DFT (LDA) predicts that Te2Se (R3m) (-2% biaxial strain in the (0001) plane) has a cell volume per atom of 28.7 Å3/atom. MACE-MPA-0 (machine-learned potential) predicts that Au5W (#65) has a cell volume per atom of 17.7 Å3/atom. HSE03 predicts that Ba2HgAsSb (P21/m) has a cell volume per atom of 37.3 Å3/atom. r2SCAN+SOC gives CsN2 (#139) a cell volume per atom of 25.8 Å3/atom. DFT-PBEsol gives ordered Zr0.5Ti0.5Mn2 (#216) a cell volume per atom of 13.1 Å3/atom. MACE-MPA-0 (machine-learned potential) gives ReAuO4 (#82) (remark: doubtful: it relaxed to a cell whose proportions differ from the given one's by over 8%) a cell volume per atom of 18.3 Å3/atom. DFT-r2SCAN predicts that Sc2Co (#140) has a cell volume per atom of 18.5 Å3/atom. In the lab, it shows a volume of 19.04 Å³/atom (diffraction). MS-B86bl gives ZnIrCu2 (#123) a cell volume per atom of 12.5 Å3/atom. sX-LDA predicts that PbRu (#221) has a cell volume per atom of 17.5 Å3/atom. DFT-HSE06 gives TiNbRu2 (P4/mmm) a cell volume per atom of 14.9 Å3/atom. SevenNet-0 (machine-learned potential) gives Mo2Ta3 (#166) a cell volume per atom of 17.2 Å3/atom. r2SCAN+rVV10 predicts that SnSeS (#24) (remark: doubtful: it relaxed to a cell whose proportions differ from the given one's by over 8%) has a cell volume per atom of 28.9 Å3/atom. DFT-r2SCAN gives Au5RhCr2 (#139) a cell volume per atom of 16.3 Å3/atom. PET-OMat-S (machine-learned potential) predicts that Mo4W3Ta (#47) (+1.5% isotropic strain within the (100) plane) has a cell volume per atom of 16.5 Å3/atom. DFT-r2SCAN predicts that RuTiGe (#194) has a cell volume per atom of 14.5 Å3/atom. DFT-HSE06 gives ruthenium(IV) oxide (#136) a cell volume per atom of 10.2 Å3/atom. In experiments on RuO2 (P42/mnm), the volume is 10.45 Å³/atom (diffraction). DFT-PBEsol predicts that silver metaborate (#122) has a cell volume per atom of 9.1 Å3/atom. PET-MAD-S 1.6 (machine-learned potential) predicts that Zr2Cu (#12) has a cell volume per atom of 19.5 Å3/atom. As measured, Zr2Cu (I4/mmm) has a volume of 19.33 Å³/atom (diffraction). r2SCAN+SOC predicts that AuLiIn2O4 (P-6m2) (at 4 GPa) has a cell volume per atom of 13.7 Å3/atom. MS2 gives C11b Cr2Al (I4/mmm) (-0.8% biaxial strain in the (110) plane) a cell volume per atom of 12.1 Å3/atom. DFT-PBEsol gives NiCoTe2O2 (#99) a cell volume per atom of 17.3 Å3/atom. DFT-PBEsol gives MgCd4Te5 (I-4) a cell volume per atom of 34.0 Å3/atom. OFR2 gives InSi2 (#166) a cell volume per atom of 20.9 Å3/atom. r2SCAN+SOC gives tantalum diphosphide (#12) a cell volume per atom of 15.9 Å3/atom.